Calculated properties

Task: estimate the r2SCAN meta-GGA result for triclinic Li7Sr8Mg3Ga8Al14N31 (P1, #1).
Answer: atomic volume 12.1 Å³ per atom

Task: estimate the DFT (PBEsol) result for cubic ZrSiO4 (zirconium(IV) silicate) (Ia-3d, #230).
Answer: atomic volume 10.7 Å³ per atom
Measurements on ZrSiO4 (I41/amd) find a volume of 10.94 Å³/atom (diffraction).

Q: What does r2SCAN+U give for Ba4La8Fe8O29 (P2)?
A: The atomic volume is 13.3 Å³ per atom.

Task: estimate the r2SCAN meta-GGA result for BiInO3 (Pnma).
Answer: atomic volume 13.7 Å³ per atom
In the lab, BiInO3 (Pnma) shows a volume of 13.99 Å³/atom (diffraction).

Q: What does r2SCAN meta-GGA give for rhombohedral Sc11V8C19 (R3m, #160)?
A: The atomic volume is 11.6 Å³ per atom.

Q: What does r2SCAN meta-GGA give for PdIrO4 (P2/m)?
A: The atomic volume is 10.7 Å³ per atom.

Task: estimate the r2SCAN meta-GGA result for tetragonal PaFe2Ga2C (P4/mmm, #123).
Answer: atomic volume 14.1 Å³ per atom

Q: What does r2SCAN meta-GGA give for ThW2 (Fd-3m)?
A: The atomic volume is 21.0 Å³ per atom.

Q: What does r2SCAN meta-GGA give for tetragonal K4Nb20WO55 (P4/m, #83)?
A: The atomic volume is 16.9 Å³ per atom.

Task: estimate the HSE06 hybrid DFT result for tetragonal Pb2ZrTiO6 (lead zirconate titanate 50/50) (P4mm, #99).
Answer: atomic volume 13.8 Å³ per atom

Q: What does r2SCAN+rVV10 give for Na18Mg18RhSnBi16 (P4mm)?
A: The atomic volume is 28.0 Å³ per atom.

Q: What does r2SCAN meta-GGA give for tetragonal Ti2IrO6 (P4_2/mnm, #136)?
A: The atomic volume is 10.6 Å³ per atom.